Simulation summary

ZrSnS2Se2 (space group Pm) / HSE06 / calculated band gap 0.5 eV
Cu3Al2, (001) film, film thickness ~8 Å, {210}-oriented with respect to the parent cubic axes / LDA (VWN) / density of states within about 0.2 eV of the Fermi level 0.344 states/eV per atom
rhombohedral ordered Cd0.5Hg0.5Se0.5Te0.5 (space group R3m, no. 160), Cl_{Se}, 1 of 7 replaced / PBEsol (remark: doubtful: it includes the strain energy of another functional's geometry) / substitution energy 0.2 eV
monoclinic Li2MnO3, P_{O} (site 2 of 2), 1 of 18 replaced / PBE0 / calculated widest gap near the Fermi level 2.430 eV / calculated gap between filled and empty levels 2.430 eV / net spin moment of the cell 1 μB / largest spin moment on one atom 3.069 μB; vs lab value: undoped Li2MnO3 (C2/m): optical gap = 2.03 eV (roughly, at an unstated temperature, from the optical absorption edge)
tetragonal CoIr3C (space group P4/mmm, no. 123) / PET-OMat-S (machine-learned potential) / formation energy 0.5 eV per atom
B2NP (space group P3m1), neutral B vacancy (3-fold site), 36-atom cell / PBEsol / mean outward shift of the defect site's first shell of neighbours 0.366 Å / largest shift of a host atom 0.369 Å
monoclinic ZrSnS4 (space group P2/m, no. 10), sheet, 3-layer / LDA (remark: doubtful: the gap is so narrow that the bands may be crossed or inverted) / calculated band gap 0.0 eV
monoclinic MoSeTe (space group Cm, no. 8), sheet, 2-layer / HSE06 (remark: doubtful) / electron affinity 3.3 eV
ordered PtGe0.5Si0.5, (100) film, ~7 Å thick, indexed on the ordered crystal's axes / PBEsol / lattice constant a 5.707 Å / lattice constant b 6.015 Å / mean distance to the nearest neighbour 2.403 Å / height between the outermost atoms 5.794 Å
Al3In3Se4S2, sheet / r²SCAN / energy of mixing from In3Se2S and Al3Se2S as such sheets -10.75 meV/atom
rhombohedral ordered InTe0.5Se0.5 (space group R3m, no. 160), sheet, 2-layer / LDA (remark: doubtful) / electron affinity 4.5 eV
W2Mo, (001) film, thickness of about 14 Å, with substitution of the outermost W by Nb / PBEsol / mean distance to the nearest neighbour 2.706 Å / height between the outermost atoms 12.49 Å / distance from a replaced site to the nearest atom of the rest of the film 2.699 Å
monoclinic Li3Mg2 (100) surface (space group C2/m, no. 12), 7.2 Å thick layer / PBE+D3(BJ) / work function 3.4 eV
monoclinic BiSbTe3 (space group P2/m, no. 10), sheet, 2-layer / PBE+D3(BJ) (remark: doubtful) / cleavage energy 0.4 J/m²
rhombohedral Ni3Au2 (10-11) surface (space group R-3m, no. 166), 7.0 Å thick layer / PBEsol / work function 5.1 eV
tetragonal Ga2S2Te (space group I41md, no. 109), neutral Va_{S}, calculated in a cell of 30 atoms / PBE / mean outward shift of the defect site's first shell of neighbours 0.047 Å / largest shift of a host atom 1.023 Å